First-principles data

Calculations on zinc-blende SiGe (F-43m) (P = 3 GPa) with PET-OMAD-S (machine-learned potential) yield a VRH shear modulus G of 46.62 GPa, a Hill-averaged Young's modulus of 119.3 GPa, a C11 of 133.6 GPa, a C12 of 68.33 GPa, a C44 of 59.22 GPa and a ν_H of 0.279.
With r²SCAN+rVV10, we obtain for IrNi (P4/mmm) (in the unit cell of IrRh) an electronic density of states near the Fermi level (within about 0.2 eV) of 1.288 states/eV per atom, an average v_F of 3.619 10⁵ m/s, a DOS spin polarization near E_F of -24.80 %, a maximum spin magnetic moment on a single atom of 0.969 Bohr magnetons, an isotropically averaged Drude plasma energy of 6.984 eV and a Drude ħω_p (ab-plane component) of 7.399 eV.
Calculations on ZrTiZn4 (Pmmm) with HSE03 yield a calculated band-gap energy of 0.00 eV.
With HSE06 hybrid DFT, we obtain for CdZn2S2Se (Imm2) a lattice parameter a of 3.973 Å, a unit cell dimension b of 12.08 Å, a lattice constant c of 5.666 Å, a density of 4.717 g/cm³, an average nearest-neighbour interatomic distance of 2.402 Å and an avg. distance from Cd to its 4 NNs of 2.585 Å.
Calculations on TlZnRhI6 (P312) (in the unit cell of TlCdRhI6) with GGA-PBEsol (remark: without LO-TO splitting) yield a top zone-centre optical mode of 202 1/cm.
With GGA-PBEsol, we obtain for Be5STe4 (R3m) a mean atomic volume of 20.4 Å3/atom.
Experiment gives AlN (P63mc) at ambient pressure a volume of 10.43 Å³/atom (diffraction). Calculations on B1 AlN (P = 10 GPa) with GGA-PBEsol yield a mean atomic volume of 8.0 Å3/atom.
With DD-PBE0, we obtain for ZrAuGa (F-43m) a calculated minimum direct band gap of 0.816 eV.
With r2SCAN meta-GGA, we obtain for Hf4N3 (I4/mmm) (in the unit cell of Nb4N3) a ρ_ph(300 K) in the ab plane of 37.01 μΩ·cm, a phonon resistivity ρ_ph parallel to c at T = 300 K of 32.71 μΩ·cm, an electron-phonon coupling constant λ of 0.775 and an electronic mean free path ℓ at 300 K of 4.305 nm.
With r2SCAN meta-GGA, we obtain for Sr2Zn2In2GaSn3 (C2) an electronic density of states near the Fermi level (within about 0.2 eV) of 0.263 states/eV per atom.
With OFR2, we obtain for HfRuCoSi (F-43m) an electronic density of states near the Fermi level (within about 0.2 eV) of 0.328 states/eV per atom, an average v_F of 3.760 10⁵ m/s, a DOS spin polarization near E_F of 99.86 % and a maximum spin magnetic moment on a single atom of 0.911 Bohr magnetons.
Calculations on Na4AgCl5 (R-3m) with PBEsol+D3 yield a calculated band-gap energy of 3.11 eV.
Calculations on CuCN2 (Cmcm) (in the unit cell of NiCN2) with PET-OMat-S (machine-learned potential) yield a highest Gamma-point phonon wavenumber of the calculated cell of 1985 1/cm.
Calculations on RbKPtC2 (P3m1) with evGW0@r²SCAN yield a calculated minimum direct band gap of 1.721 eV.
Calculations on Ti4AlO2S (P-6m2) with r²SCAN-L yield a mean atomic volume of 12.5 Å3/atom.
Calculations on HfSn2GeO8 (Pmmm) with r2SCAN meta-GGA yield a lattice parameter a of 3.127 Å, a unit cell dimension b of 6.651 Å, a lattice constant c of 6.686 Å, a density of 7.363 g/cm³ and an average nearest-neighbour interatomic distance of 1.998 Å.
With r²SCAN+D3(BJ)-ATM, we obtain for TiZr2N (Immm) an electronic density of states near the Fermi level (within about 0.4 eV) of 0.672 states/eV per atom.
With r²SCAN+rVV10, we obtain for CoCu2 (P-62m) a ΔH_f of 0.25 eV per atom.
Calculations on HSbS2 (C2/m) (ε_biax = +1.6% in the (010) plane) with rVV10 yield a mean atomic volume of 22.2 Å3/atom.
Calculations on RbHgScF6 (P312) (-1.2% [11-20] uniaxial strain) with HSE06 hybrid DFT yield a calculated band-gap energy of 5.41 eV.
Calculations on Cu3Ir4Pb2 (P-3m1) with rVV10 yield a ΔH_f of 0.40 eV per atom.
Calculations on Ru4NiPd3Si4 (I-42m) with PET-OMat-S (machine-learned potential) (remark: doubtful: the cell is unstable against strain in DFT) yield a VRH shear modulus G of 36.80 GPa, a Hill-averaged Young's modulus of 103.5 GPa, a C11 of 260.4 GPa, a C12 of 121.7 GPa, a C13 of 145.7 GPa and a C33 of 335.0 GPa.
With PET-OMAD-S+D3(BJ) (machine-learned potential), we obtain for Al2ScGaN4 (R3m) (remark: without LO-TO splitting) a top zone-centre optical mode of 777 1/cm.
Calculations on Pd3Al (Pm-3m) with HSE06 hybrid DFT yield an electronic density of states near the Fermi level (within about 0.2 eV) of 0.561 states/eV per atom and an average v_F of 4.612 10⁵ m/s.